ordered CoGe0.5Si0.5 (P21) by DFT (PBEsol) => lattice constant a 4.481 Å, lattice constant b 4.474 Å, lattice constant c 8.958 Å
TaCu3Se4 (P-43m) by DFT (PBEsol) => lattice constant a 5.584 Å, density 6.558 g/cm³, mean distance to the nearest neighbour 2.429 Å, mean distance from Cu to its 4 nearest neighbours 2.427 Å; vs experiment: a = 5.661 Å (single crystal, 298 K, single-crystal X-ray diffraction)
ordered CdSe0.75Te0.25 (Cm), Br_Se (site 2 of 3), 1 out of 12 by DFT (PBEsol) => lattice constant a 16.26 Å, lattice constant b 4.409 Å, lattice constant c 7.624 Å, mean distance from the doped site to its 4 nearest neighbours 2.883 Å, change in volume per atom 1.888 %
ordered In0.4Ga0.4Al0.2P (Cm) by DFT (r2SCAN) => lattice constant a 6.898 Å, lattice constant b 3.983 Å, lattice constant c 16.48 Å
BiSb (P21/m), Pb_Bi, doped with 25% lead by DFT (PBE) => lattice constant a 4.852 Å, lattice constant b 4.413 Å, lattice constant c 6.445 Å, mean distance from the doped site to its 6 nearest neighbours 3.272 Å, change in volume per atom -1.245 %
hcp Au, Ag_Au, 1 out of 36 by DFT (PBE) => lattice constant a 2.910 Å, lattice constant c 4.902 Å, mean distance from the doped site to its 12 nearest neighbours 2.934 Å, change in volume per atom -0.046 %
WTi7C4 (R3m) by DFT (PBEsol) => lattice constant a 6.006 Å, lattice constant c 14.67 Å
Si2C3 (I-4m2), B_C (site 4 of 4), doped with 8.33% boron by DFT (PBE) => lattice constant a 2.986 Å, lattice constant c 21.85 Å, mean distance from the doped site to its 4 nearest neighbours 1.933 Å, change in volume per atom 2.005 %
InP, (110)-oriented film, slab thickness of about 8 Å by DFT (PBE) => lattice constant a 4.214 Å, lattice constant b 5.959 Å, mean distance to the nearest neighbour 2.554 Å, height between the outermost atoms 6.804 Å
rock-salt RbCl (Fm-3m) by DFT (PBEsol) => lattice constant a 6.544 Å; vs experiment: a = 6.58 Å (rock-salt, 298 K)
ordered In0.75Ga0.25As0.5Sb0.5 (P-4m2) by DFT (PBE) => lattice constant a 4.464 Å, lattice constant c 12.61 Å
BiSb3Se4Te2 (Pm) by r2SCAN+D3(BJ) => lattice constant a 7.199 Å, lattice constant b 4.134 Å, lattice constant c 10.18 Å, density 6.456 g/cm³, mean distance to the nearest neighbour 2.818 Å, β of the conventional cell 103.5 °
Al3Ga3PAs5 (P3m1), Te_As (site 5 of 5), 1 out of 20 by DFT (LDA) => lattice constant a 3.984 Å, lattice constant c 19.38 Å, mean distance from the doped site to its 4 nearest neighbours 2.650 Å, change in volume per atom 1.377 %
ordered Ga0.8Al0.2N (I-4), C_N (next to 4 Ga), 1 out of 15 by DFT (PBEsol) => lattice constant a 7.099 Å, lattice constant c 4.480 Å, mean distance from the doped site to its 4 nearest neighbours 1.957 Å, change in volume per atom 0.811 %
ordered ZrGe0.5Si0.5O4 (I-4) by DFT (LDA) => lattice constant a 4.771 Å, lattice constant c 10.40 Å
AuPd (R-3m) by DFT (PBEsol) => lattice constant a 2.822 Å, lattice constant c 13.69 Å
Al4InScN6 (Cm) by DFT (PBE) => lattice constant a 5.661 Å, lattice constant b 9.847 Å, lattice constant c 5.153 Å, β of the conventional cell 90.12 °
ordered WSe1.5S0.5 (Cm) by r2SCAN+D3(BJ) => lattice constant a 11.32 Å, lattice constant b 6.532 Å, lattice constant c 7.487 Å, density 8.812 g/cm³, mean distance to the nearest neighbour 2.466 Å, β of the conventional cell 119.9 °
HgLi (R-3m) by DFT (PBEsol) => lattice constant a 3.176 Å, lattice constant c 13.21 Å
Bi2O2Se (I4/mmm) by DFT (PBE) => lattice constant a 3.922 Å, lattice constant c 12.39 Å; vs experiment: a = 3.891, c = 12.21 Å (quoted from Boller 1973)
ScTaInC (P63mc), under +0.8% of biaxial strain in the (0001) plane by DFT (PBEsol) => lattice constant a 3.232 Å, lattice constant c 14.58 Å
Ti2LaKO6 (P4/mmm), Sb_Ti, doped with 25% antimony by DFT (PBEsol) => lattice constant a 3.930 Å, lattice constant c 7.880 Å, mean distance from the doped site to its 6 nearest neighbours 1.989 Å, change in volume per atom 3.254 %
TaTi3Si4 (Pmmm) by DFT (PBEsol) => lattice constant a 3.566 Å, lattice constant b 4.302 Å, lattice constant c 7.547 Å
geikielite (TiMgO3) (R-3), N_O, doped with 4.17% nitrogen by DFT (PBEsol) => lattice constant a 5.055 Å, lattice constant c 13.88 Å, mean distance from the doped site to its 4 nearest neighbours 2.084 Å, change in volume per atom 0.578 %